[PET-MAD-S 1.6 (machine-learned potential)] SnOS (P2₁3, No. 198): atomic volume = 15.7 Å3/atom
[PBEsol] Cd2ZnS2Se (Imm2), -1.6% biaxial strain in the (010) plane: atomic volume = 23.4 Å3/atom
[PET-MAD-S 1.6 (machine-learned potential)] cotunnite (PbCl2) (Pnma): atomic volume = 26.8 Å3/atom [observed: volume = 25.91 Å³/atom (diffraction)]
[r²SCAN] InSe (I4/mcm, No. 140), -1% [001] uniaxial strain: atomic volume = 28.2 Å3/atom
[MACE-MPA-0 (machine-learned potential)] Zn₂SeTe (R3m, No. 160): atomic volume = 26.7 Å3/atom
[r²SCAN] gray antimony (Sb): atomic volume = 31.5 Å3/atom [observed: volume = 29.96 Å³/atom (4 K, diffraction)]
[MACE-MPA-0+D3(BJ) (machine-learned potential)] CdSnO₂ (P4mm, No. 99): atomic volume = 16.1 Å3/atom
[PET-OMat-S+D3(BJ) (machine-learned potential)] Cd3HgTe4 (Cm): atomic volume = 34.8 Å3/atom
[PBE] beta-Pt₂Si, +1.2% [0001] uniaxial strain: atomic volume = 14.9 Å3/atom [observed: unstrained Pt2Si (I4/mmm): volume = 15.49 Å³/atom (diffraction)]
[PBEsol] CuGa5Se8 (P-42m): atomic volume = 23.4 Å3/atom
[rigid-ion Morse (force field)] Sn3SiO8 (P2/m), at 5 GPa: atomic volume = 10.8 Å3/atom
[PBE] TiNbN₂ (P4/mmm, No. 123): atomic volume = 10.3 Å3/atom
[rev-vdW-DF2] MoReS₃Se (P3m1, No. 156): atomic volume = 18.5 Å3/atom
[PET-OMat-S+D3(BJ) (machine-learned potential)] kappa-Al₂O₃, -2% (001) biaxial strain: atomic volume = 8.8 Å3/atom [observed: unstrained Al2O3 (Pna21): volume = 9.03 Å³/atom (diffraction)]
[vdW-DF] NaRbGeF₆ (P3m1, No. 156): atomic volume = 16.4 Å3/atom
[GFN1-xTB (tight binding)] rock-salt PbSe: atomic volume = 26.0 Å3/atom [observed: volume = 28.71 Å³/atom (diffraction)]